VNbO4 (Imm2), (100) surface, 3.9 Å film by PBEsol (remark: doubtful) -> work function 4.1 eV
monoclinic PtPdSi<sub>2</sub> (P2<sub>1</sub>/m, #11), (010) facet, film 3.6 angstroms in thickness by PBE -> work function 4.9 eV
hexagonal NbCu (P6<sub>3</sub>/mmc, #194), (10-10) facet, film 6.9 angstroms in thickness by PBEsol -> work function 4.7 eV
Hf<sub>3</sub>S<sub>2</sub>Se<sub>2</sub>Te<sub>2</sub>, free-standing 2D crystal by PBEsol -> work function 4.9 eV
rhombohedral TiTaC<sub>2</sub> (R-3m, #166), (11-20) facet, film 6.2 angstroms in thickness by PBE -> work function 4.0 eV
PdTe<sub>2</sub> (palladium ditelluride), (10-10) surface slab, thickness ≈ 10 Å, Se substituted for the outermost Te by vdW-DF-cx -> work function 5.4 eV
monoclinic NbMoSe<sub>4</sub> (Cm, #8), free-standing 2D crystal, 2-layer-thick film by PBE+D3(BJ) -> work function 5.5 eV
tetragonal TaZrCu (I4mm, #107), (100) facet, film 8.6 angstroms in thickness by PBEsol -> work function 3.9 eV
trigonal CoCu (P-3m1, #164), (10-10) facet, film 4.4 angstroms in thickness by PBE -> work function 4.7 eV
orthorhombic ZrTiPt<sub>2</sub>Si<sub>2</sub> (Pmn2<sub>1</sub>, #31), (100) facet, film 7.7 angstroms in thickness by PBEsol -> work function 4.5 eV
WC-type niobium nitride, (11-20) facet, film 8.8 angstroms in thickness by PBEsol -> work function 4.2 eV; vs experimental value: NbN (phase not stated): work function 3.92 eV
NiAgIn3 (P3m1), (11-20) surface, 4.6 Å film by PBEsol -> work function 4.2 eV
orthorhombic WMoSi<sub>4</sub> (Cmmm, #65), (010) facet, film 11.7 angstroms in thickness by RPBE -> work function 4.4 eV
FeSe (iron selenide), (10-10) surface slab, ~10 Å thick by PBE -> work function 4.9 eV
rhombohedral Ca<sub>2</sub>N (dicalcium nitride) (R-3m, #166), (11-20) facet, film 8.9 angstroms in thickness by LDA -> work function 2.6 eV; vs experimental value: Ca2N (R-3m): work function 2.6 eV (photoemission)
Zr2NiZnAl2 (C2/m), (010) surface, 5.7 Å film by vdW-DF-C09 -> work function 3.9 eV